Simulation summary

Q: What does r²SCAN give for O12P3RuTc (R-3)?
A: The average volume per atom is 13.0 Å³ per atom.

Q: What does r2SCAN+U give for Na3NiO4 (P2/c)?
A: The average volume per atom is 11.1 Å³ per atom.

Q: What does GGA-PBE give for Os3Si3Ti2W (Ima2)?
A: The ΔEf is -0.56 eV atom⁻¹.

Q: What does r2SCAN+U give for LiMnO4P (I-4)?
A: The max. atomic moment is 4.13 Bohr magnetons, the spontaneous magnetization is 0.00 T and the energetic preference for ferromagnetism over the lowest-lying alternative ordering is -4 meV per magnetic atom.
When LiMnO4P (olivine, Pnma) is measured, the ordered moment is 4.29 μB (for Mn).

Task: estimate the r2SCAN+U fit to orders, Monte Carlo result for CoF6KNi (Pmmm).
Answer: T_N from exchange constants fitted to spin-configuration energies 359 K

Task: estimate the r²SCAN result for Gd2O2Te (P-3m1).
Answer: max. atomic moment 6.86 Bohr magnetons, spontaneous magnetization 0.00 T and energetic preference for ferromagnetism over the lowest-lying alternative ordering -5 meV per magnetic atom

Q: What does r²SCAN give for O4Pa2Se (R-3m)?
A: The theoretical smallest direct gap is 1.20 eV.

Task: estimate the r2SCAN+rVV10 result for MnNaO6Si2 pyroxene.
Answer: theoretical bandgap 1.04 eV